First-principles data

GGA-PBEsol gives a Sn dopant on a Ge site (SnGe) in Hf3Ge2 (space group #127) (1 in 12) a density of states within about 0.4 eV of the Fermi level of 0.631 states/eV per atom. GGA-PBE predicts that Bi2In2Ni3 (space group #12) has a lattice constant a of 12.57 Å, a lattice constant b of 4.244 Å, a lattice constant c of 5.471 Å, a density of 9.839 g/cm³, a mean distance to the nearest neighbour of 2.705 Å and a β of the conventional cell of 107.7 °. GGA-PBE predicts that a neutral Pb vacancy (site 2 of 2) in Pb2MoWO8 (space group I-4) (24-atom cell, from the pure elements) (remark: doubtful: it includes the strain energy of another functional's geometry) has a formation energy of 5.02 eV. PET-OMAD-S+D3(BJ) (machine-learned potential) gives Bi2As2Se3Te3 (space group #6) a formation energy of -0.15 eV per atom. GGA-PBEsol predicts that MgCd2ZnTe4 (space group I-4) has a bulk modulus of 42 GPa. HSE06@PBE predicts that HfZr3O8 (space group Amm2) has a calculated widest gap near the Fermi level of 6.150 eV and a calculated gap between filled and empty levels of 6.150 eV. r²SCAN gives a N dopant on an O site (N_O) (site 3 of 6) in VTaO5 (space group #25) (5% N) a net spin moment of the cell of 1 μB. GGA-PBEsol predicts that a Pd dopant on a Pt site (PdPt) in Ni2Pt2Fe3Mn (space group #47) (1 in 8) has a substitution energy of 0.51 eV. PBE0 gives AlScY2N4 (space group #160) a calculated widest gap near the Fermi level of 1.597 eV and a calculated gap between filled and empty levels of 1.597 eV. r²SCAN gives a (100) slab of MoP2 (molybdenum diphosphide) (space group #12) (7.4 Å film) a calculated band gap of 0.00 eV. Experimentally, bulk MoP2 (orthorhombic Cmc21) has a band gap of 0 eV (metallic, no gap). GGA-PBEsol gives SiGe5N8 (space group #166) a formation energy of -0.29 eV per atom. GGA-PBEsol gives InVC2 (space group P63mc) a lattice constant a of 3.413 Å, a lattice constant c of 10.78 Å, a density of 5.794 g/cm³, a mean distance to the nearest neighbour of 1.943 Å and a shortest distance between two atoms of 1.794 Å. PBE+D3(BJ) gives W2Se3S (space group #8) a calculated smallest direct gap of 1.311 eV. GGA-PBEsol gives the wurtzite indium arsenide (11-20) surface (6.4 Å film) a calculated smallest direct gap of 1.204 eV. In the lab, InAs (wurtzite, P63mc) shows a band gap of 0.48 eV (nanostructure, 10 K, polarized photocurrent spectroscopy). GGA-PBE predicts that the WHfO4 (100) surface (space group #31) (4.5 Å film) has an ionization potential of 2.74 eV. r²SCAN predicts that the neutral Li interstitial (Li_i) in BSbO4 (space group #82) (24-atom cell) has a calculated widest gap near the Fermi level of 1.472 eV and a calculated gap between filled and empty levels of 0.508 eV.